Computed values

wurtzite lithium iodide, under biaxial strain of -1.2% in the (0001) plane
functional: PBE
remark: without LO-TO splitting
top zone-centre optical mode: 299 cm^-1
experiment: LiI (Fm-3m): highest zone-centre phonon 144 cm⁻¹ (film, far-infrared transmission)

lithium bismuthate (C2/c)
functional: LDA
remark: doubtful: it includes the strain energy of another functional's geometry
ΔE$_f$: -1.47 eV per atom

Ti3GeS4O (P-6m2)
functional: CHGNet 0.3.0 (machine-learned potential)
lowest q = 0 optical phonon frequency ν$_{opt}$ (minus sign if imaginary): -37.92 cm^-1

RbNbNCl (P-6m2)
functional: MACE-MPA-0 (machine-learned potential)
lowest q = 0 optical phonon frequency ν$_{opt}$ (minus sign if imaginary): -156.8 cm^-1

Ga2NAs (P3m1), +2% uniaxial strain along [11-20]
functional: r²SCAN
DOS within ~0.2 eV of E$_F$: 0.115 states/eV per atom

Pb2BiNbO6 (Amm2), -2% biaxial strain in the (010) plane
functional: RPBE
remark: doubtful: it relaxed to a cell whose proportions differ from the given one's by over 8%
volume per atom: 19.0 Å³/atom

stannic chloride (P2/c), under biaxial strain of +2.4% in the (001) plane
functional: r2SCAN+D3(BJ)
calculated band gap E$_g$: 2.94 eV

Pb$_2$TiSnO$_6$ (Pmm2)
functional: PBEsol
lattice parameter a: 3.994 angstrom
lattice parameter b: 7.933 angstrom
unit cell dimension c: 4.138 angstrom
calculated density: 8.575 g/cm³
average nearest-neighbour interatomic distance: 2.047 angstrom

B$_6$N$_5$P (R32)
functional: PBE0@PBE
calculated smallest direct gap: 3.463 eV

NiAs-type nickel(II) telluride (P6$_3$/mmc)
functional: LDA
ΔE$_f$: -0.07 eV per atom
experiment: formation enthalpy -38 kJ/mol (298 K)

TiGe$_3$O$_8$ (Immm)
functional: HSE06
calculated smallest direct gap: 3.443 eV

SrHfP2 (R-3m), at 1 GPa
functional: revPBE
lowest q = 0 optical phonon frequency ν$_{opt}$ (minus sign if imaginary): 99.02 cm^-1